First-principles data

We ran PBE on Ga_Ni (site 3 of 3) in Ni5Co4Fe3 in Pmmm, No. 47 (20% Ga-doped) and found that its density of states within about 0.4 eV of the Fermi level is 0.918 states/eV per atom, its spin polarisation near the Fermi level is -49.03 %, its net spin moment of the cell is 16.01 μB and its largest spin moment on one atom is 2.717 μB. When an atomically thin sheet of ordered InSe0.5S0.5 in Cm, No. 8 (number of layers: 3) is calculated with HSE06@PBE, the electron affinity is 3.7 eV. When the (11-20) surface of MgZnO2 in R-3m (7.5 Å film) is calculated with PBEsol, the surface energy is 2.0 J/m². We ran PBEsol on rock-salt scandium phosphide and found that its density of states within about 0.4 eV of the Fermi level is 0.141 states/eV per atom. When ordered La2Hf0.5Zr1.5O7 in R-3m, No. 166 is calculated with r2SCAN, the formation energy is -3.8 eV per atom. We ran PBEsol on a thin (10-10)-oriented layer of tantalum hemicarbide (roughly 8 angstroms thick) and found that its theoretical band gap is 0.0 eV. When NiCo5Fe6 in Cmmm, No. 65 is calculated with PBEsol, the net magnetic moment is 2.1 μB per atom. When the (11-20) surface of L11 NiCu in R-3m (3.7 Å film) is calculated with PBEsol, the work function is 4.6 eV. We ran LDA on the (010) face of Bi3SbSeTe5 in Cm, No. 8 (8.6 Å slab) and found that its surface energy is 0.5 J/m². We ran PBE0@PBE on ordered Sn0.5Ge0.5O2 in Cmmm, No. 65 and found that its theoretical band gap is 3.5 eV. We ran PBEsol on the (111) surface of Rh in Fm-3m (6.6 Å film) and found that its surface energy is 2.4 J/m². We ran PET-OMat-S (machine-learned potential) on Mn3Ge in Pm-3m, No. 221 and found that its volume is 12 Å³ per atom. We ran LDA on a thin (100)-oriented layer of nickel germanide (thickness ≈ 8 Å, Si substituted for the outermost Ge) and found that its work function is 5.0 eV. When the (110) surface of Au5Ag in C2/m (10.9 Å film) is calculated with PBE (remark: doubtful: it includes the strain energy of another functional's geometry), the surface energy is 1.0 J/m². We ran r2SCAN on the (001) face of titanium dioxide in Pnma, No. 62 (9.0 Å slab) and found that its ionization potential is 6.9 eV. In experiments on TiO2 (P42/mnm), the ionisation energy is 7.36 eV (single crystal, (001) face, photoelectron spectroscopy). When an atomically thin sheet of HfSeS is calculated with PBE, the electron affinity is 5.0 eV. When the (101) face of L10 FeNi in P4/mmm, No. 123 (4.1 Å slab) is calculated with PBE, the surface energy is 2.1 J/m². When ordered ZnSe0.5Te0.25S0.25 in I-42m, No. 121 is calculated with WC, the theoretical band gap is 1.2 eV. When Sn_Sb in Ir3CoHf4Sb4 in P-43m, No. 215 (substitution level 1/8) is calculated with PBEsol, the substitution energy is 0.7 eV. We ran r2SCAN on beta-gallium oxide in C2/m, No. 12 and found that its lattice constant a is 12.28 Å, its lattice constant b is 3.048 Å, its lattice constant c is 5.828 Å, its density is 5.877 g/cm³, its mean distance to the nearest neighbour is 1.868 Å and its β of the conventional cell is 103.8 °. Experimentally, Ga2O3 (C2/m) has a = 4.982, c = 13.433 Å (298 K, on the paper's own axes) and a density of 5.9 g/cm³ (β). When GaNaTe2 in I-42d, No. 122 is calculated with PET-MAD-S 1.6 (machine-learned potential), the volume is 34 Å³ per atom. We ran LDA on an atomically thin sheet of ordered MoS1.5Se0.5 in Cm, No. 8 (1 layer thick) (remark: doubtful) and found that its hole mass (harmonic mean over directions) is 3.086 m_e. When neutral O_i in diamond cubic silicon in Fd-3m, No. 227 (pure-element reservoirs, 32-atom supercell) is calculated with SCAN (remark: doubtful: it includes the strain energy of another functional's geometry), the formation energy is -2.7 eV. When perovskite calcium manganite in Pnma, No. 62 is calculated with PBE (remark: not the ground state), the lattice constant a is 5.353 Å, the lattice constant b is 7.498 Å, the lattice constant c is 5.286 Å, the density is 4.477 g/cm³, the mean distance to the nearest neighbour is 2.001 Å and the shortest distance between two atoms is 1.918 Å. When it is measured, a = 5.282, b = 7.457, c = 5.267 Å (orthorhombic perovskite, powder, Pnma setting, X-ray diffraction refinement, on the paper's own axes). When an atomically thin sheet of Cd2AsPO6 is calculated with PBE (remark: doubtful), the ionization potential is 7.4 eV. When the (100) surface of Zr2Si3Ge in C2 (6.7 Å film) is calculated with PET-OMat-S (machine-learned potential), the surface energy is 1.6 J/m². We ran HSE06@PBE on Al4GeO8 in C2/m, No. 12 and found that its theoretical band gap is 5.9 eV. When the (100) face of PtTiSi2 in Pmn21, No. 31 (5.4 Å slab) is calculated with PBE, the density of states within about 0.2 eV of the Fermi level is 0.949 states/eV per atom. We ran PBE on the (100) face of Ca4P2O in I4/mmm, No. 139 (4.5 Å slab) and found that its ionization potential is 3.1 eV. We ran SevenNet-l3i5+D3(BJ) (machine-learned potential) on ordered In0.5Ga0.25Al0.25Sb in Cm, No. 8 and found that its longitudinal speed of sound in a polycrystal is 3.447 km/s, its transverse speed of sound in a polycrystal is 1.653 km/s and its elastic Debye temperature is 174.8 K. When neutral Tl_Rb in TlRbTe in Pnma, No. 62 (pure-element reservoirs, 24-atom supercell) is calculated with PBE, the formation energy is 1.3 eV. When the (10-10) face of cobalt aluminide in R-3m, No. 166 (5.4 Å slab) is calculated with PBEsol, the net magnetic moment is 0.4 μB per atom.